Simulation summary

| Formula | Symmetry | System | Theory | Remark | Result | experimental value |
|---|---|---|---|---|---|---|
| zinc silicon nitride | R3m | - | LDA (VWN) | - | computed band gap 0.87 eV | - |
| CsCaAs | P4/nmm | - | GGA-PBEsol | - | static dielectric constant 12.5 | - |
| AlGe2Zr6 | P-62m | - | GGA-PBEsol | - | lowest optical phonon at the zone centre (negative if imaginary) 93.50 cm⁻¹; resistivity from phonons at 300 K (in the basal plane) 159.6 μΩ cm; resistivity from phonons at 300 K (along c) 55.01 μΩ cm; electron-phonon coupling constant λ 0.811; electrons' mean free path at 300 K 1.915 nm | - |
| CdS3Zn2 | Cc | - | PET-OMAD-S (machine-learned potential) | - | formation energy -0.76 eV per atom | - |
| AlGaS2SeTeZn | P1 | - | HISS | doubtful | hole mass (harmonic mean over directions) 0.773 m_e | - |
| Al2N5Sc3 | C2/m | - | LC-ωPBE | - | volume 10.1 Å³ per atom | - |
| GeSiC2 | P-6m2 | +0.5% uniaxial strain along [11-20] | rev-vdW-DF2 | - | energy relative to the unstrained cell 0.466 meV/atom; uniaxial stress, positive in tension 2.065 GPa | - |
| CsN4RbV2 | F-43m | - | rev-vdW-DF2 | - | shear modulus (Hill average) 41.29 GPa; Young's modulus (Hill average) 109.8 GPa; highest zone-centre vibration of the computed cell 1041 cm⁻¹; Poisson's ratio (Hill average) 0.330; longitudinal speed of sound in a polycrystal 6.133 km/s; transverse speed of sound in a polycrystal 3.090 km/s | - |
| P4SbSc5 | Immm | - | HSE | - | computed band gap 0.00 eV | - |
| HfNbSnTi | P4mm | - | PET-OMat-S (machine-learned potential) | - | lowest optical phonon at the zone centre (negative if imaginary) 119.0 cm⁻¹ | - |
| lithium gallium sulfide | I-42d | - | r²SCAN0+SOC | - | computed band gap 5.22 eV | LiGaS2 (Pna21): band gap 3.93 eV (300 K, optical absorption) |
| V | Im-3m | -0.75% uniaxial strain along [111] | HSE | doubtful: the average over energy may be far from the value at the Fermi level itself, and can even change the other way | density of states within about 0.2 eV of the Fermi level 1.312 states/eV per atom | - |